Task: estimate the DFT-r2SCAN result for Ca1 La2 O6 Pd1 (P2_1/c).
Answer: calculated lowest direct bandgap 2.28 eV and calculated fundamental gap including spin–orbit effects 2.25 eV

Task: estimate the r2SCANh result for In17 Li3 N18 (Cm).
Answer: calculated lowest direct bandgap 0.79 eV, density 6.64 g/cc and energy relative to competing phases 21 meV atom⁻¹

Q: What does DFT-HSE06 give for LaBiO4 (P2/c)?
A: The calculated lowest direct bandgap is 2.36 eV.

Task: estimate the r2SCAN+U result for Nb2 Ni1 O9 Sr3 (P-3c1).
Answer: calculated lowest direct bandgap 3.26 eV

Q: What does DFT-HSE06 give for Ca1 N2 Sn2 (R-3m)?
A: The calculated lowest direct bandgap is 1.92 eV and the calculated fundamental gap including spin–orbit effects is 1.87 eV.

Q: What does DFT-HSE06 give for Ba4 O19 Ta6 (I23)?
A: The calculated lowest direct bandgap is 3.40 eV.

Task: estimate the DFT-HSE06 result for As2 Cd1 Si1 (Pca2_1).
Answer: calculated lowest direct bandgap 1.56 eV
In the lab, As2 Cd1 Si1 (I-42d) shows a band gap of 1.55 eV.

Task: estimate the DFT-HSE06 result for As4 Ga3 K3 O12 (I-43d).
Answer: calculated lowest direct bandgap 5.45 eV

Q: What does DFT-HSE06 give for Au2 Be1 O4 (I4_1/amd)?
A: The calculated lowest direct bandgap is 3.29 eV and the calculated fundamental gap including spin–orbit effects is 2.92 eV.

Q: What does PBE0 give for Hf5 O12 Zn2 (P-1)?
A: The calculated lowest direct bandgap is 6.60 eV and the density is 9.14 g/cc.

Task: estimate the PBE0 result for Ca1 F5 La1 O1 Pb1 (P3m1).
Answer: calculated lowest direct bandgap 6.32 eV, density 5.84 g/cc and energy relative to competing phases 66 meV atom⁻¹

Task: estimate the DFT-r2SCAN result for Hf1 K1 S4 Y1 (Pmma).
Answer: calculated lowest direct bandgap 1.61 eV

Task: estimate the DFT-HSE06 result for Ca2GaAlO5 (Ima2).
Answer: calculated lowest direct bandgap 4.48 eV

Q: What does DFT-HSE06 give for O8 Ti3 Zn2 (R-3m)?
A: The calculated lowest direct bandgap is 4.02 eV, the density is 4.76 g/cc and the energy relative to competing phases is 68 meV atom⁻¹.
As measured, ZnTi1.5O4 (alloy, spinel, Fd-3m) has a density of 4.52 g/cm³ (X-ray density).

Q: What does DFT-HSE06 give for Bi2 Cl1 K1 O1 S2 (P4/nmm)?
A: The calculated lowest direct bandgap is 1.42 eV.

Task: estimate the DFT-HSE06 result for Mo3 O8 Zn2 (R-3m).
Answer: calculated lowest direct bandgap 2.50 eV and calculated fundamental gap including spin–orbit effects 2.47 eV
Experimentally, Mo3 O8 Zn2 (P63mc) has a smallest direct gap of 1.9 eV (single crystal, photoelectrochemical photocurrent spectrum). Experimentally, Mo3 O8 Zn2 (polar hexagonal A2Mo3O8 (kamiokite type), P63mc) has a band gap of 1.75 eV (single crystal, optical transmittance).